Simulation summary

DFT (PBEsol) run on monoclinic Fr3Cs3H2F4 [C2/m] finished: volume = 28.5 Å³ per atom
DFT (PBEsol) run on bcc Mo, -1.5% uniaxial strain along [001] finished: volume = 15.2 Å³ per atom [observed: unstrained Mo (Im-3m): volume 15.59 Å³/atom (diffraction)]
optB88-vdW run on trigonal Sn2PtSSe5 [P3m1] finished: volume = 24.7 Å³ per atom
DFT (PBEsol) run on rhombohedral Ca2Mg3Pd [R-3m] finished: volume = 24.0 Å³ per atom